First-principles data

crystal  symmetry  system  observed  functional  result
Pd5Ti3  P4/mmm, No. 123  Cd_Ti center (next to 9 Pd and 5 Ti), 8.33% Cd substitution  -  r2SCAN  lattice parameter a 3.267 angstrom; cell length c 11.56 angstrom; mean distance between the dopant and its 14 nearest neighbours 2.974 angstrom; change in average atomic volume 0.497 %
SnAu2Ba2As  P-6m2, No. 187  Ge_As center, 1/4 substitution  -  r2SCAN  lattice parameter a 4.625 angstrom; cell length c 9.727 angstrom; mean distance between the dopant and its 3 nearest neighbours 2.590 angstrom; change in average atomic volume 0.468 %
double perovskite strontium aluminum niobate  -  Ba_Sr center, 1/8 substitution  -  PBEsol  lattice parameter a 7.787 angstrom; mean distance between the dopant and its 12 nearest neighbours 2.785 angstrom; change in average atomic volume 0.847 %
RuNiCaGe2  I-4m2, No. 119  Mo_Ru center, 1/5 substitution  -  r2SCAN  lattice parameter a 4.044 angstrom; cell length c 10.56 angstrom; mean distance between the dopant and its 4 nearest neighbours 2.460 angstrom; change in average atomic volume 0.979 %
ZrHfCS  P-3m1, No. 164  Se_S center, 1/8 substitution  -  r2SCAN  lattice parameter a 3.410 angstrom; cell length c 12.16 angstrom; mean distance between the dopant and its 6 nearest neighbours 2.724 angstrom; change in average atomic volume 0.842 %
TiAgZn2  P4/mmm  -  -  PBEsol  lattice parameter a 4.233 angstrom; cell length c 3.409 angstrom; density 7.788 g/cc; nearest-neighbor distance averaged over all atoms 2.718 angstrom; mean interatomic distance between silver and its 12 nearest neighbouring atoms 2.809 angstrom
Sn2MnSbO8  Cmmm, No. 65  -  -  r2SCAN  lattice parameter a 6.516 angstrom; b-axis lattice constant 6.626 angstrom; cell length c 6.380 angstrom
Ag4Mg2Sr  -  (100)-oriented film, approximately 11 Å thick, indexed in the unit cell of the ordered structure  -  PBEsol  lattice parameter a 5.626 angstrom; b-axis lattice constant 7.166 angstrom; nearest-neighbor distance averaged over all atoms 2.811 angstrom; thickness between the outermost atoms 9.713 angstrom
In2AgAsS2  I-4m2, No. 119  Se_As center, 1/5 substitution  -  r2SCAN  lattice parameter a 4.195 angstrom; cell length c 17.86 angstrom; mean distance between the dopant and its 4 nearest neighbours 2.727 angstrom; change in average atomic volume 1.204 %
ordered Mg0.5Cd0.5Se  Pmc2_1, No. 26  -  -  r2SCAN  lattice parameter a 4.283 angstrom; b-axis lattice constant 7.394 angstrom; cell length c 6.957 angstrom
InNa3P2  P2_1/c, No. 14  -  a = 9.401, b = 7.371, c = 15.358 Å (diffraction, on the paper's own axes)  r2SCAN  lattice parameter a 9.420 angstrom; b-axis lattice constant 7.328 angstrom; cell length c 15.27 angstrom; lattice angle β of the conventional cell 92.56 °
Sr6SeTe5  C2/m, No. 12  Bi_Te center (site 1 of 3), 1/15 substitution  -  r2SCAN  lattice parameter a 8.165 angstrom; b-axis lattice constant 14.00 angstrom; cell length c 8.158 angstrom; mean distance between the dopant and its 6 nearest neighbours 3.396 angstrom; change in average atomic volume 0.466 %